DFT results

chalcopyrite CaGeN₂(110) slab, film 5.7 angstroms in thickness / HSE06@PBE / calculated electronic band gap: 2.9 eV
trigonal Sr₃Zn₆As₂PSb₃ [P31m] / revPBE / mean atomic volume: 26 Å³/atom
Zr2SeTe3 [P3m1], neutral Te vacancy (site 3 of 3), 24-atom cell, from the pure elements / DFT (LDA) (remark: doubtful: it includes the strain energy of another functional's geometry) / energy of formation: 3.1 eV
tetragonal YB₄ [P4/mbm] / DFT-PBE / enthalpy of formation: -0.6 eV atom⁻¹; vs experiment: formation enthalpy -261.7 kJ/mol (UB4 type, 298 K, reaction calorimetry with Pt)
NbSSe, Ta_Nb defect in a sheet, doped with 8.33% tantalum, biaxially strained in-plane by +1% / DFT-PBE (remark: doubtful) / work function Φ: 5.7 eV
tetragonal NaAlSi [P4/nmm], Va_Al× defect, 24-atom supercell / DFT-r2SCAN / density of electronic states g(E) within roughly 0.4 eV on either side of the Fermi level: 0.214 states/eV per atom
Hf3S2Se2Te2 [C2/m], sheet, 2 layers / rev-vdW-DF2 / work function Φ: 5.1 eV
monoclinic Be₃CdO₄ [Pm], Ag_Cd defect, 1/4 substitution / PBEsol0 (remark: doubtful) / calculated largest gap near EF: 1.882 eV
tetragonal HfO₂(100) slab, film 9.0 angstroms in thickness / revPBE / E_surf: 1.4 J/m²
orthorhombic FeAsCl(010) slab [Pmn2₁], film 5.7 angstroms in thickness / DFT-PBE (remark: doubtful) / E_vac − E_VBM: 4.7 eV
tetragonal LaAlO₃(100) slab [I4/mcm], film 5.4 angstroms in thickness / HSE06@PBE / calculated minimum direct band gap: 5.390 eV; vs experiment: bulk LaAlO3 (R-3c): band gap 5.6 eV (single crystal, optical measurement)
tetragonal PbSn₄Se₅(100) slab [I4/mmm], film 8.5 angstroms in thickness / DFT-PBE / E_vac − E_VBM: 4.5 eV